First-principles data

At the DFT-PBEsol level, orthorhombic MgScInAl (space group Pmmm, orthorhombic) shows a Hill-averaged Poisson ratio of 0.197, a longitudinal sound velocity v$_l$ (polycrystalline) of 5.630 km/s, a polycrystalline shear wave velocity of 3.458 km/s and a Debye temperature derived from elastic moduli of 420.1 K.
In experiments on HgSe (F-43m), the band gap is 0.0 eV (zero-gap material). At the mBEEF level, cinnabar-type HgSe (space group P3$_2$21, trigonal) shows a theoretical band gap E$_g$ of 1.2 eV.
According to DFT (r2SCAN), cubic MoMn$_2$Al (space group Fm$\bar{3}$m, cubic) ((001) plane strained biaxially by -4.5%, remaining dimensions unchanged) (remark: doubtful) has an average DOS within approximately ±0.2 eV of the Fermi level of 0.494 states/eV per atom, an average electron speed at the Fermi level of 3.235 10⁵ m/s, a spin polarisation of the electronic states near the Fermi level of 15.93 %, a max. atomic spin moment m$_s$ of 3.160 μB, a strain energy E$_s$ of 56.83 meV atom⁻¹ and a mean in-plane stress (negative in compression) of -15.17 GPa.
According to AM05, trigonal BeCd$_5$Se$_2$Te$_4$ (space group P3m1, trigonal) (remark: doubtful: it includes the strain energy of another functional's geometry) has a formation energy of -0.4 eV atom⁻¹.
According to hybrid DFT (HSE06), cubic Sr$_3$CaO$_4$ (space group Pm$\bar{3}$m, cubic) (under uniaxial strain of -1% in the [001] direction) has a theoretical density of 4.656 g/cc, a mean nearest-neighbour distance of 2.518 angstrom, a d$_{min}$(Ca–first shell) of 2.518 angstrom, a longest Ca bond length in the first coordination shell of 2.549 angstrom and a mean lateral strain ε$_{lat}$ of 0.217 %.
Measurements on MoO3 (orthorhombic alpha, Pnma) find a highest zone-centre phonon of 996 cm⁻¹ (300 K, micro-Raman). At the DFT (r2SCAN) level, hexagonal MoO$_3$ (space group P6$_3$, hexagonal) (remark: without LO-TO splitting) shows a highest-frequency Γ mode without LO–TO splitting of 986 cm⁻¹.
According to DFT (r2SCAN), Ir3Ga2Al (space group P4/mmm) (-0.75% biaxial strain in the (001) plane) has a lowest zone-centre optic mode frequency (negative when imaginary) of 67.91 cm⁻¹.
In the lab, La2O3 (P-3m1) shows a static permittivity of 30 (approximate). At the DFT (LDA) level, hexagonal La2O3 (space group P-3m1) shows an ε$_s$ of 24.
At the DFT (r2SCAN) level, triclinic As$_4$O$_7$ (space group P$\bar{1}$, triclinic) shows a theoretical density of 4.608 g/cc, a mean nearest-neighbour distance of 1.797 angstrom, a c lattice constant of 7.003 angstrom and a mean radius of the first coordination shell around the arsenic site of 2.103 angstrom.
At the r²SCAN+rVV10 level, double perovskite Sr$_2$AlTaO$_6$ (space group Fm$\bar{3}$m, cubic) shows a formation energy of -3.4 eV atom⁻¹.
At the DFT (LDA) level, trigonal KMgPCl$_6$ (space group P312, trigonal) ((10$\bar{1}$0) in-plane biaxial strain of +3.6%) shows a strain energy E$_s$ of 6.215 meV atom⁻¹ and a mean in-plane stress (negative in compression) of 1.039 GPa.
At the DFT-PBEsol level, tetragonal HfGaAl$_2$ (space group I4/mmm, tetragonal) shows a volume of 17 Å3/atom.
According to DFT-PBEsol, orthorhombic Mg$_2$TeO$_5$ (space group Cmcm, orthorhombic) has a formation energy of -2.0 eV atom⁻¹.
At the PBEsol+D3 level, CuAu-ordered GaAlAs2 (space group P-4m2) (at 1 GPa) shows a theoretical band gap E$_g$ of 1.0 eV.
Measurements on VN (Fm-3m) find a volume of 8.77 Å³/atom (diffraction). According to PET-OMat-S (machine-learned potential), rock-salt VN (space group Fm-3m) has a volume of 9 Å3/atom.
According to MS0, TiNb3Ru (space group R3m) has an average DOS within approximately ±0.4 eV of the Fermi level of 0.894 states/eV per atom and a ΔH$_{mix}$ relative to Ti$_4$Ru (R$\bar{3}$m) and Nb$_4$Ru (R$\bar{3}$m) of 33.32 meV atom⁻¹.